formula & space group & case & functional & remark & result & observed \\
\hline
Ta$_4$WTi & P4/mmm & - & HSE06 & - & calculated energy gap 0.00 eV & - \\
NbAl$_2$Mn$_3$ & P4/mmm & on the lattice of HfAl2Mn3 & HSE06 & - & N(E) within ~0.2 eV of E$_F$ 0.403 states/eV per atom; spin polarisation of the electronic states near the Fermi level -25.00 %; largest on-site spin moment 4.265 Bohr magnetons & - \\
trinickel silicide (Ni$_3$Si) & Pm$\bar{3}$m & - & RPA@r²SCAN & - & formation energy per atom -0.38 eV per atom & formation enthalpy -149 kJ/mol (298 K) \\
Pt$_2$IrAg & Pmmm & - & HSE06 & - & calculated energy gap 0.00 eV & - \\
W2IrNiCu2Al2 & P-4m2 & - & PBEsol & - & formation energy per atom -0.02 eV per atom & - \\
TiNi$_5$ & Cmmm & - & HISS & - & mean atomic volume 10.9 Å³/atom & - \\
SnCSi$_6$ & Cm & - & GFN1-xTB (tight binding) & - & VRH shear modulus G 38.63 GPa; VRH-averaged elastic modulus E 98.99 GPa; highest Gamma-point phonon wavenumber of the calculated cell 622.3 1/cm; ν$_{VRH}$ 0.281; empirically estimated Vickers hardness 5.833 GPa; longitudinal sound speed in the polycrystalline material 6.353 km/s & - \\
GeSi6C & P3m1 & - & HSE06 & without LO-TO splitting & highest optical phonon frequency at Γ 663 1/cm & - \\
NiSn & P6$_3$/mmc & - & HISS & - & mean atomic volume 16.6 Å³/atom & volume 18.18 Å³/atom (diffraction) \\
tantalum mononitride (TaN) & Pm$\bar{3}$m & - & PBEsol & - & N(E) within ~0.2 eV of E$_F$ 0.719 states/eV per atom; intraband plasma frequency ω$_p$ (isotropic average) 4.929 eV; ⟨ρλ⟩ (orientational average) 8.228 10⁻¹⁶ Ω m² & - \\
Li$_3$Tl & Fm$\bar{3}$m & +0.5% biaxial strain in the (111) plane & SCAN & - & mean atomic volume 17.9 Å³/atom & unstrained Li3Tl (Fm-3m): volume 18.55 Å³/atom (diffraction) \\
GaAl$_2$As$_2$Sb & Cm & - & AFQMC & - & atomization energy per atom 3.584 eV per atom & - \\
RuPt & P4/mmm & +2.25% shear strain between [100] and [001] & r²SCAN & - & minimum optical phonon frequency ω$_{min}$ at the Γ point (imaginary modes negative) 153.2 1/cm & - \\
Mg$_2$Pb$_2$SnS$_5$ & R3m & - & r²SCAN & - & lattice constant a 3.966 Å; lattice parameter c 49.85 Å; ρ 5.445 g cm⁻³; mean NN distance 2.772 Å; minimum first-shell distance around Pb 2.939 Å; longest center-to-vertex distance in the Pb coordination polyhedron 2.972 Å & - \\
β1-Cu3Al & Fm-3m & - & PBEsol & - & N(E) within ~0.2 eV of E$_F$ 0.268 states/eV per atom; average Fermi velocity 11.73 10⁵ m/s; VRH shear modulus G 39.15 GPa; VRH-averaged elastic modulus E 108.3 GPa; elastic constant C$_{11}$ 158.3 GPa; elastic constant C$_{12}$ 152.2 GPa & Cu3Al (bcc, Im-3m): Young's modulus 81.4 GPa (polycrystal, 873 K) \\
wolframite-type ScTaO4 & P2/c & +1.5% biaxial strain in the (010) plane & r²SCAN & without LO-TO splitting & highest optical phonon frequency at Γ 815 1/cm & - \\